Calculated properties

Q: What does revPBE0 give for rhombohedral SiP (R-3m, rhombohedral)?
A: The calculated VBM–CBM gap is 1.7 eV.
Measurements on SiP (Cmc21) find a band gap of 1.71 eV.